Calculated properties

At the LDA level, cubic BAs (F-43m) shows a theoretical electronic band gap of 1.24 eV. As measured, BAs (F-43m) has a band gap of 1.83 eV (zincblende, single crystal, UV-Vis transmission).

According to PBEsol, tetragonal ordered Sr$_2$AlTa$_{0.5}$Nb$_{0.5}$O$_6$ (I4/mmm) has a theoretical electronic band gap of 0.73 eV.

At the HSEsol level, monoclinic BiSb$_3$Te$_6$ (Cm) shows a theoretical electronic band gap of 0.15 eV. When BiSb3Te6 (alloy, R-3m) is measured, the band gap is 0.17 eV (FTIR absorption edge).

At the r²SCAN level, a (110) slab of cubic double perovskite barium yttrium niobate (9.0 Å thick film) shows a theoretical electronic band gap of 2.72 eV. In the lab, bulk Ba2YNbO6 (Fm-3m) shows a band gap of 3.8 eV (powder, diffuse reflectance).

According to rSCAN, trigonal Hf$_3$Se$_5$S (P31m) has a theoretical electronic band gap of 0.89 eV.

According to PBE0@PBE, monoclinic ordered Sn$_{0.25}$Si$_{0.75}$O$_2$ (P2) has a theoretical electronic band gap of 6.42 eV.

According to PBE, a (110) slab of monoclinic ordered PbS$_{0.4}$Se$_{0.6}$ (C2/m) (4.1 Å thick film) has a theoretical electronic band gap of 0.77 eV.

At the PBE level, a (11$\bar{2}$0)-oriented film of TlBiTe$_2$ (thallium bismuth ditelluride) (≈11-Å-thick layer) shows a theoretical electronic band gap of 0.00 eV.